Simulation summary

DFT-HSE06 run on tetragonal La3RuZn2 (space group P4/mmm, no. 123), -2.4% biaxial strain in the (001) plane (remark: without LO-TO splitting) finished: highest zone-center phonon frequency = 139 cm⁻¹
PET-OMat-S+D3(BJ) (machine-learned potential) run on MgTe (space group R-3m), -2% uniaxial strain along [11-20] (remark: without LO-TO splitting) finished: highest zone-center phonon frequency = 265 cm⁻¹
DFT-r2SCAN run on orthorhombic CaAuLi (space group Imm2, no. 44) (remark: without LO-TO splitting) finished: highest zone-center phonon frequency = 366 cm⁻¹
DFT (LDA) run on monoclinic BiSeBr (space group P2_1/m, no. 11) (remark: without LO-TO splitting) finished: highest zone-center phonon frequency = 186 cm⁻¹ [observed: BiSeBr (Pnma): highest zone-centre phonon = 180 cm⁻¹ (film, Raman)]
MACE-MPA-0 (machine-learned potential) run on cubic TiMnRhGe (space group F-43m, no. 216), +0.8% biaxial strain in the (001) plane (remark: without LO-TO splitting) finished: highest zone-center phonon frequency = 244 cm⁻¹
SevenNet-0 (machine-learned potential) run on tetragonal CoRuAu2 (space group I-4m2, no. 119), on the lattice of RuRhAu2 (remark: without LO-TO splitting) finished: highest zone-center phonon frequency = 140 cm⁻¹
DFT-r2SCAN run on monoclinic In2O3 (space group C2/m, no. 12), +1.5% uniaxial strain along [100] (remark: without LO-TO splitting) finished: highest zone-center phonon frequency = 627 cm⁻¹ [observed: unstrained In2O3 (cubic bixbyite, Ia-3): highest zone-centre phonon = 636.2 cm⁻¹ (single crystal, 10 K, Raman spectroscopy)]
PET-MAD-S 1.6+D3(BJ) (machine-learned potential) run on rhombohedral In2S3 (space group R-3c, no. 167) (remark: without LO-TO splitting) finished: highest zone-center phonon frequency = 353 cm⁻¹ [observed: In2S3 (beta, I41/amd): highest zone-centre phonon = 368 cm⁻¹ (300 K, Raman)]
DFT-PBEsol run on monoclinic Cu2Te2S (space group C2/m, no. 12), +3% biaxial strain in the (001) plane (remark: without LO-TO splitting) finished: highest zone-center phonon frequency = 279 cm⁻¹
DFT-PBEsol run on rhombohedral MgZnO2 (space group R-3m, no. 166) (remark: without LO-TO splitting) finished: highest zone-center phonon frequency = 533 cm⁻¹
PET-OMat-S (machine-learned potential) run on LaAlGe (space group I41md) (remark: without LO-TO splitting) finished: highest zone-center phonon frequency = 344 cm⁻¹ [observed: highest zone-centre phonon = 353 cm⁻¹ (body-centred tetragonal, single crystal, 300 K, polarised Raman)]
DFT-PBEsol run on rhombohedral CaMgS2 (space group R-3m, no. 166) (remark: without LO-TO splitting) finished: highest zone-center phonon frequency = 313 cm⁻¹